First-principles data

Q: What does PET-OMat-S (machine-learned potential) give for PbZrO₃ (space group #38) (remark: without LO-TO splitting)?
A: The maximum zone-center phonon frequency (no LO-TO splitting) is 534 1/cm.

Q: What does DFT (PBEsol) give for Cu₃ZnO₄ (space group #65)?
A: The enthalpy of formation is -0.65 eV atom⁻¹.

Task: estimate the PW91 result for MgGeN₂ (space group #160).
Answer: elastic stiffness coefficient c44 52.42 GPa

Task: estimate the PBE+D3(BJ) result for LaYTe₆ (space group #38) (biaxial ε_∥ = +1.6%, (001) plane) (remark: doubtful).
Answer: D(E) averaged from about 0.2 eV below to about 0.2 eV above E_F 0.293 states/eV per atom

Task: estimate the HSE06+D3(BJ) result for a nanosheet of SnGeSe₄.
Answer: valence band maximum below the vacuum level 6.23 eV

Task: estimate the DFT (PBE) result for YGaAlN₃ (space group #156).
Answer: harmonic average of the effective mass of holes over crystal directions 0.556 m_0

Q: What does DFT (PBEsol) give for zinc-blende AlP ((001) biaxial strain, ε_∥ = +2%, ε_⊥ = 0)?
A: The softest optical mode frequency at q = 0 (negative if unstable) is 414.2 1/cm, the average high-frequency dielectric constant is 8.384, the zero-frequency electronic refractive index (directional average) is 2.896 and the extraordinary minus ordinary refractive index is -0.019.
Experimentally, unstrained AlP (zinc-blende, F-43m) has an electronic permittivity of 7.5. Experimentally, unstrained AlP (zincblende, F-43m) has a refractive index of 3 (300 K).

Q: What does WC give for IrCo₂Ni (space group #123) (remark: not the ground state)?
A: The magnetic moment is 1.00 μ_B/atom.

Q: What does DFT (PBE) give for tetragonal CsAuI3 (space group I4/mmm) (+2.4% biaxial strain in the (100) plane, other dimensions held)?
A: The strain-induced change in total energy is 2.516 meV per atom and the ⟨σ_∥⟩ (tension positive) is 0.360 GPa.

Q: What does PBE+D3(BJ) give for BAlPBi (space group #160) (at 4 gigapascals)?
A: The calculated band gap is 0.00 eV.

Task: estimate the PET-OMAD-S (machine-learned potential) result for SiGe (space group Pmma) (-2% biaxial strain in the (100) plane) (remark: without LO-TO splitting).
Answer: maximum zone-center phonon frequency (no LO-TO splitting) 488 1/cm
As measured, Si0.5Ge0.5 (diamond-type random alloy, Fd-3m) has a highest zone-centre phonon of 490 cm⁻¹ (film, 300 K, Raman scattering).

Task: estimate the DFT (PBEsol) result for GaAl₃As₄ (space group #8).
Answer: static ε_r 12.5